First-principles data

[HSE06 hybrid DFT] Zr₃HfO₈ [Cmmm, orthorhombic]: calculated smallest direct gap = 5.361 eV
[DFT (PBEsol)] Al₂PAs [R3m, rhombohedral], biaxially strained by -1% in the (0001) plane: calculated smallest direct gap = 2.081 eV
[PBE0@PBE] In₄Se₃S [P3m1, trigonal]: calculated smallest direct gap = 1.840 eV
[HSE03] InAl₂YN₄ [I-4m2, tetragonal]: calculated smallest direct gap = 2.102 eV
[HSE06+D3(BJ)-ATM] InAlSc₄N₆ [Pm, monoclinic]: calculated smallest direct gap = 1.998 eV
[HSE06@PBE] Hf₂ZrSSe₅ [P3m1, trigonal], under uniaxial strain of -0.5% in the [0001] direction: calculated smallest direct gap = 2.159 eV
[r2SCAN meta-GGA] Sr2SnTiO6 [Pmm2]: calculated smallest direct gap = 3.172 eV
[DFT (PBE)] Nb₂LiNaO₆ [R3, rhombohedral], shear strain of +2.25% between the [0001] and [1-100] directions: calculated smallest direct gap = 3.155 eV
[HSE06@PBE] AlGaSb₂ [Cm, monoclinic], shear strain of +6.75% between the [100] and [010] directions: calculated smallest direct gap = 0.850 eV
[r2SCAN+rVV10] titanium dioxide [P4₂/mnm, tetragonal], using the SnO₂ cell parameters: calculated smallest direct gap = 1.831 eV [expt.: unstrained TiO2 (rutile, P42/mnm): smallest direct gap 3.2 eV]
[GW (G0W0@LDA)] yttrium tantalate [P-4m2, tetragonal], under 6 GPa pressure: calculated smallest direct gap = 4.479 eV [expt.: YTaO4 (C2/c) at ambient pressure: band gap 5.0 eV (transmittance)]
[HSE06@PBE] AlInN₂ [Pna2₁, orthorhombic]: calculated smallest direct gap = 2.579 eV [expt.: Al0.5In0.5N (alloy, wurtzite, P63mc): optical gap 2.56 eV (film, sputtered on sapphire, degenerate n-type 10^20-10^21 cm-3, Burstein-Moss shifted)]
[HSEsol] SnGeSe4, sheet, -1.2% biaxial strain in its plane (remark: doubtful: the step to a band edge, which was taken from another method's bands, may not hold here): calculated smallest direct gap = 0.881 eV
[r2SCAN meta-GGA] zinc-blende aluminum nitride, biaxially strained by +0.8% in the (110) plane: calculated smallest direct gap = 4.555 eV [expt.: AlN (F-43m): smallest direct gap 5.93 eV (film, spectroscopic ellipsometry)]
[PBE0@PBE] LaIn2N3 [P-3m1]: calculated smallest direct gap = 2.150 eV
[PBE0@PBE] AlGaIn₂As₄ [I-4, tetragonal]: calculated smallest direct gap = 1.616 eV
[r2SCAN meta-GGA] Sn₃ZrS₈ [Pm, monoclinic], using the TiSn₃S₈ cell parameters: calculated smallest direct gap = 1.004 eV
[DFT-LDA] AuHO₂, ultrathin sheet, +0.75% uniaxial strain along the shortest lattice vector: calculated smallest direct gap = 1.544 eV
[DFT (PBEsol)] GeSi₃ [R3m, rhombohedral], under 2 GPa pressure: calculated smallest direct gap = 1.138 eV
[DFT (PBE)] Co₂BeO₃ [Imm2, orthorhombic], biaxially strained by -1% in the (001) plane: calculated smallest direct gap = 0.330 eV
[HSE06 hybrid DFT] CuPt-ordered GaInAs₂ [R3m, rhombohedral]: calculated smallest direct gap = 0.210 eV [expt.: Ga0.5In0.5As (alloy, F-43m): band gap 0.72 eV (polycrystal, 300 K, direct, n = 5e16 to 2.5e18 cm-3, photoconductivity)]
[rev-vdW-DF2] InSbSeTe₂ [Cm, monoclinic], using the BiSbSeTe₂ cell parameters: calculated smallest direct gap = 0.584 eV
[DFT-LDA] AlSc₃YN₅ [Cm, monoclinic], biaxially strained by -1% in the (010) plane: calculated smallest direct gap = 0.802 eV
[DFT (PBEsol)] PbSiS3 [R3c], -2% uniaxial strain along [0001]: calculated smallest direct gap = 1.314 eV
[r2SCAN meta-GGA] ZnHg₂CdTe₄ [Pmm2, orthorhombic], under uniaxial strain of +1.2% in the [001] direction: calculated smallest direct gap = 0.323 eV
[GW (G0W0@PBE)] fluorite-type lead(II) fluoride, shear strain of +3% between the [110] and [001] directions: calculated smallest direct gap = 6.512 eV [expt.: unstrained PbF2 (Fm-3m): band gap 5.84 eV (298 K, reflectance)]
[GW (G0W0@PBE)] ZnMgO₂ [P4/mmm, tetragonal], -2.25% equibiaxial strain in (100), other strain components zero: calculated smallest direct gap = 4.598 eV [expt.: ZnMgO2 (alloy, P63mc): band gap 4.5 eV (film)]
[DFT (PBEsol)] Zr₂HfBa₃O₉ [Cmmm, orthorhombic], using the Pb₃HfZr₂O₉ cell parameters: calculated smallest direct gap = 3.415 eV
[HSE06@PBE] MgCd₂Br₆ [P-3m1, trigonal]: calculated smallest direct gap = 3.153 eV
[DFT (PBE)] CuPt-ordered AlInP₂, biaxially strained by -3% in the (0001) plane: calculated smallest direct gap = 1.380 eV [expt.: Al0.5In0.5P (alloy, F-43m): smallest direct gap 2.61 eV (film, 6e+17 carriers per cm³, p-type cladding layer in laser structure, photoreflectance)]
[PW91] ZnCs₄Cl₆ [Im-3m, cubic]: calculated smallest direct gap = 4.130 eV
[r2SCAN meta-GGA] WZ aluminum arsenide: calculated smallest direct gap = 2.289 eV [expt.: AlAs (zincblende, F-43m): smallest direct gap 3.02 eV (300 K, earlier measurement quoted from literature)]